Formula, Symmetry, Case, Theory, Remark, Result, measured
GeBi2S2Te2, No. 25, -, DFT-LDA, doubtful: it includes the strain energy of another functional's geometry, ΔHf -0.1 eV/atom, -
Ta2Cr2AlC3, No. 194, "+1% biaxial strain in the (0001) plane, other dimensions held", GGA-PBEsol, -, mean nearest-neighbour (NN) spacing 2.161 Å; min. C–1NN distance 1.978 Å; longest C–neighbour distance in the first coordination sphere 2.222 Å, -
Hf3Pb, Pm-3n, -, SOGGA, -, density of states within about 0.2 eV of the Fermi energy 1.201 states/eV per atom, -
MgCdZnS3, P63mc, -, BLYP, -, ΔHf -1.2 eV/atom, -
Nb5Fe, No. 123, -, PET-OMat-S (machine-learned potential), -, mean atomic volume 17 A^3/atom, -
CdZnSnO4, No. 51, -, GGA-PBEsol, doubtful, ⟨ε∞⟩ 5.518; static refractive index n(0) averaged over directions 2.349, -
DyZnSi, No. 187, -, GGA-PBEsol, -, magnetic moment per atom 1.6 μ_B/atom, -
Co2B, No. 140, -1% uniaxial strain along [110], r²SCAN, -, density of states within about 0.2 eV of the Fermi energy 0.539 states/eV per atom; spin polarization around the Fermi energy -62.10 %; highest spin moment of any atom 1.460 Bohr magnetons, "unstrained Co2B (tetragonal CuAl2-type, I4/mcm): ordered moment = 0.8 μB (for Co)"
Ge3Si3N8, No. 146, +3% uniaxial strain along [0001], evGW@r²SCAN, -, theoretical bandgap 5.1 eV, -
Si2CSn, No. 25, at 4.5 GPa, HSE, -, theoretical bandgap 0.0 eV, -
Li4CrFe3O8, No. 10, -1.6% biaxial strain in the (001) plane, rigid-ion Morse (force field), -, elastic strain energy 5.771 meV/atom; mean in-plane normal stress in the tension-positive convention -6.873 GPa, -
Sr2SiCN4, No. 12, -, MACE-MPA-0 (machine-learned potential), -, mean atomic volume 19 A^3/atom, -